Computed values

Rb2SeBr6 (Fm-3m); r2SCAN meta-GGA; Poisson's ratio (Hill average) 0.268; longitudinal speed of sound in a polycrystal 2.438 km/s; transverse speed of sound in a polycrystal 1.372 km/s; elastic Debye temperature 141.2 K
WNb2SnS8 (C2/m), in the unit cell of WTi2SnS8; DFT (PBEsol); density of states within about 0.4 eV of the Fermi level 0.400 states/eV per atom
In2Ga4PAs5 (Pm); DFT (PBE); formation energy -0.30 eV per atom
Mo3NbN4 (Cmmm); DFT (PBEsol); lowest optical phonon at the zone centre (negative if imaginary) -296.0 cm⁻¹
In4TeSe2S (P3m1); r2SCAN+rVV10; formation energy -0.60 eV per atom
KZnSb (P63mc); DFT-LDA; theoretical smallest direct gap 0.172 eV
wurtzite GaP, (0001)-plane biaxial strain: +1.5%; DFT (PBE) (remark: without LO-TO splitting); highest zone-center phonon 349 cm⁻¹; vs observed: unstrained GaP (zinc blende, F-43m): highest zone-centre phonon = 367.3 cm⁻¹ (300 K, Raman scattering)
SbNbS4 (P-6m2); DFT (PBEsol); density of states within about 0.2 eV of the Fermi level 0.710 states/eV per atom
Au (Im-3m); DFT (PBE); Young's modulus (Hill average) 55.23 GPa; Poisson's ratio (Hill average) 0.431; vs observed: Au (fcc, Fm-3m): Young's modulus = 80 GPa (298 K); Au (phase not stated): Poisson's ratio = 0.42 (form not known)
AgCuAl2 (R3m); EAM (force field); elastic constant C44 32.32 GPa; Poisson's ratio (Hill average) 0.355; longitudinal speed of sound in a polycrystal 5.127 km/s; transverse speed of sound in a polycrystal 2.431 km/s; elastic Debye temperature 325.4 K
SiGe (Cm); PET-OMAD-S (machine-learned potential); volume 21.2 Å³ per atom
Al2GaBAs4 (P-42m), (001)-plane biaxial strain: +1.2%; DFT (PBEsol); lattice constant a 5.509 Å; lattice constant c 5.427 Å; density 4.377 g/cm³; mean distance to the nearest neighbour 2.270 Å; shortest distance from B to its first shell of neighbours 2.160 Å; longest distance from B to its first shell of neighbours 2.160 Å
HfZrSi4 (F222); RPBE; volume 16.7 Å³ per atom
CuIn2Te4 (I-4), (100)-plane biaxial strain: +2%; DFT (PBE); density of states within about 0.2 eV of the Fermi level 0.541 states/eV per atom
LaLuF6 (P2/m); SevenNet-l3i5 (machine-learned potential); formation energy -4.13 eV per atom
TiSiO4 (Cmmm); DFT (PBEsol); hole mass (harmonic mean over directions) 1.778 m_e; shear modulus (Hill average) 149.6 GPa; Young's modulus (Hill average) 375.9 GPa; Poisson's ratio (Hill average) 0.256; longitudinal speed of sound in a polycrystal 10.36 km/s